{"compound": "Pt4Mo", "space_group": "I4/m", "system": "biaxial ε∥ = -1%, (001) plane", "method": "HSE06", "calculated band gap [eV]": 0.00}
{"compound": "ordered HfS0.6SeTe0.4", "space_group": "P3m1", "method": "rVV10", "density of states within about 0.4 eV of the Fermi level [states/eV per atom]": 0.232, "shear modulus (Hill average) [GPa]": 22.01, "Young's modulus (Hill average) [GPa]": 54.55, "elastic constant C11 [GPa]": 105.8, "elastic constant C12 [GPa]": 21.80, "elastic constant C13 [GPa]": 11.93}
{"compound": "HfK2H6", "space_group": "P-62m", "system": "(0001) in-plane biaxial strain of +1.5%, no out-of-plane cell relaxation", "method": "r2SCAN", "energy relative to the unstrained cell [meV/atom]": 1.638, "mean in-plane stress, positive in tension [GPa]": 1.351}
{"compound": "LaTaNbCu2", "space_group": "I-4m2", "system": "on the lattice of LaTaNbIr2", "method": "SCAN", "density of states within about 0.2 eV of the Fermi level [states/eV per atom]": 1.287}
{"compound": "AuLiS", "space_group": "Cmcm", "method": "GW (G0W0@r2SCAN)", "calculated smallest direct gap [eV]": 2.664}
{"compound": "Pb6SeSTe4", "space_group": "C2/m", "method": "optB88-vdW", "remark": "doubtful", "mean electron mass [electron masses]": 0.14}
{"compound": "BaCaNb2B8", "space_group": "Immm", "method": "TM", "remark": "doubtful: it includes the strain energy of another functional's geometry", "energy of formation [eV per atom]": -0.44}
{"compound": "KLaO2", "space_group": "R-3m", "method": "PET-OMAD-S (machine-learned potential)", "volume [Å³ per atom]": 18.0, "observed": "volume 18.49 Å³/atom (diffraction)"}
{"compound": "ZnSrBaTeO6", "space_group": "Cm", "method": "HISS", "calculated band gap [eV]": 3.97}
{"compound": "Ga2ZnMgSr", "space_group": "I-4m2", "system": "at 4 GPa", "method": "WC", "calculated band gap [eV]": 0.00}
{"compound": "Pt8Ta", "space_group": "I4/mmm", "system": "uniaxial strain ε = +0.8% along [100]", "method": "r2SCAN+D3(BJ)-ATM", "density of states within about 0.2 eV of the Fermi level [states/eV per atom]": 0.819, "energy relative to the unstrained cell [meV/atom]": 0.647, "uniaxial stress, positive in tension [GPa]": 1.741}
{"compound": "HfZr3O8", "space_group": "C222", "method": "r2SCAN+D3(BJ)-ATM", "remark": "doubtful", "hole mass (harmonic mean over directions) [m_e]": 1.164}
{"compound": "β-Zn2P2O7", "space_group": "C2/m", "method": "HSE06", "volume [Å³ per atom]": 10.9, "observed": "Zn2P2O7 (C2/c): volume 10.96 Å³/atom (diffraction)"}
{"compound": "CdSnAsSb", "space_group": "R3m", "method": "OFR2", "density of states within about 0.2 eV of the Fermi level [states/eV per atom]": 0.056}
{"compound": "ordered GdInSe2.5S0.5", "space_group": "Cm", "method": "rVV10", "energy of formation [eV per atom]": -1.17}
{"compound": "TiRh7", "space_group": "Fm-3m", "method": "r2SCAN+SOC", "energy of formation [eV per atom]": -0.35}